Formula	Symmetry	Case	experimental value	Theory	Remark	Result
Nb₂CIn MAX phase	-	-	-	vdW-DF-cx	-	volume 15.5 Å³ per atom
PtSe₂	-	2D form, +1% in-plane uniaxial strain perpendicular to the shortest lattice vector	-	GFN1-xTB (tight binding)	-	lowest optical phonon at the zone centre (negative if imaginary) 145.1 cm⁻¹
monoclinic Mg₅ZnO₆	#10	-	-	GGA-PBE	-	lowest optical phonon at the zone centre (negative if imaginary) 136.9 cm⁻¹; mean electronic relative permittivity 3.454; long-wavelength refractive index (mean over directions) 1.859
monoclinic WSeO₆	#4	in the unit cell of WMoO₆	-	r²SCAN	-	mean electron effective mass 1.04 electron masses
monoclinic ordered Si₀.₅Sn₀.₅	#15	(001) plane strained biaxially by -0.5%	-	r²SCAN	-	volume 26.7 Å³ per atom
tetragonal MgSnO₂	#99	-	-	PBE0@PBE	-	calculated band gap 2.95 eV
In2GaYN4	Pm	+2% uniaxial strain along [001], other dimensions held	-	r²SCAN	-	energy relative to the unstrained cell 4.104 meV/atom; uniaxial stress, positive in tension 4.564 GPa
hexagonal Hf₉Mn₄B	#194	-	-	GGA-PBE	-	volume 17.4 Å³ per atom
hexagonal CdS	-	-	-	SevenNet-l3i5 (machine-learned potential)	-	lowest optical phonon at the zone centre (negative if imaginary) 40.46 cm⁻¹
bcc Bi	-	-	Bi (phase not stated): density = 9.8 g/cm³ (solid phase)	GGA-PBEsol	-	density 11.50 g/cm³; mean distance to the nearest neighbour 3.397 Å; lattice constant a 3.923 Å; shortest distance from Bi to another atom 3.397 Å
cubic NaI	#225	-	optical gap = 5.6 eV (lowest absorption peak)	GGA-PBE	-	calculated band gap 3.78 eV
PbWSe4	I41/a	-	-	GGA-PBEsol	doubtful: the gap is so narrow that the bands may be inverted	mean electron effective mass 1.20 electron masses
In5Ga3Te8	C2	-	-	SevenNet-l3i5 (machine-learned potential)	-	volume 33.1 Å³ per atom
tetragonal Ba₂ZrPbO₆	#123	-	-	GGA-PBE	-	density 7.052 g/cm³; mean distance to the nearest neighbour 2.296 Å; lattice constant a 6.053 Å; lattice constant c 4.300 Å; mean distance from the Pb site to its 6 nearest neighbours 2.176 Å
cubic Pt	#225	under 4.5 GPa	Pt (Fm-3m) at ambient pressure: volume = 15.09 Å³/atom (diffraction)	MACE-MPA-0 (machine-learned potential)	-	volume 15.4 Å³ per atom
trigonal ordered CdSe₀.₇₅Te₀.₂₅	#156	uniaxially strained by -3% along [0001]	-	r²SCAN	-	calculated smallest direct gap 0.698 eV
rhombohedral ordered In₀.₂Ga₀.₈As	#160	under 2 GPa	-	GGA-PBEsol	-	change in volume -2.853 %
orthorhombic Fe₃Ni₃AlSb	#38	(001) plane strained biaxially by -1.5%	-	GGA-PBEsol	-	volume 11.8 Å³ per atom
cubic BaLaTi₂O₆	#225	-	-	SevenNet-0 (machine-learned potential)	-	bulk modulus 159 GPa
tetragonal Na₂Au	#140	-	-	WC	doubtful	density of states within about 0.2 eV of the Fermi level 0.323 states/eV per atom
tetragonal CsSnIBr₂	#123	uniaxially strained by -2% along [110]	unstrained CsSnIBr2 (alloy, Pm-3m): band gap = 1.65 eV (optical absorption onset)	B3LYP	-	calculated band gap 1.46 eV
cubic perovskite SnHfO₃	-	-	-	MACE-MPA-0 (machine-learned potential)	-	shear modulus (Hill average) 71.31 GPa; Young's modulus (Hill average) 187.0 GPa; elastic constant C11 312.6 GPa; elastic constant C12 91.59 GPa; elastic constant C44 52.80 GPa; Poisson's ratio (Hill average) 0.311
Y2Fe5Ni5	Amm2	+3% biaxial strain in the (001) plane	-	GGA-PBE	-	volume 14.6 Å³ per atom
monoclinic Cd₄ZnHgTe₆	#6	-	-	Stillinger-Weber (force field)	-	volume 32.9 Å³ per atom
trigonal ordered ZrS₁.₅Se₀.₅	#156	-	-	LDA	without LO-TO splitting	highest zone-center phonon frequency 344 cm⁻¹
cubic GaP	#216	in the unit cell of GaAs	unstrained GaP (F-43m): smallest direct gap = 2.9 eV (0 K)	GGA-PBE	-	calculated smallest direct gap 0.548 eV
Sr2CrN3	P-1	at 6 GPa	-	WC	-	calculated band gap 0.60 eV
monoclinic ordered Ge₀.₂₅Si₀.₇₅O₂	#10	-	-	PBE+D3	doubtful: it includes the strain energy of another functional's geometry	formation energy -2.37 eV per atom
monoclinic ordered NiCl₁.₅Br₀.₅	#12	-	-	r²SCAN	doubtful	mean electron effective mass 1.57 electron masses
orthorhombic ordered Si₂.₅Ge₀.₅C₂	#44	uniaxially strained by -1% along [010]	-	GGA-PBEsol	-	calculated band gap 0.00 eV
tetragonal InAl₂PAs₂	#119	-	-	GLLB-SC	-	calculated band gap 2.26 eV
PbRuO3	Pm-3m	at 2.5 GPa	-	RPBE	-	net magnetic moment 0.35 μB per atom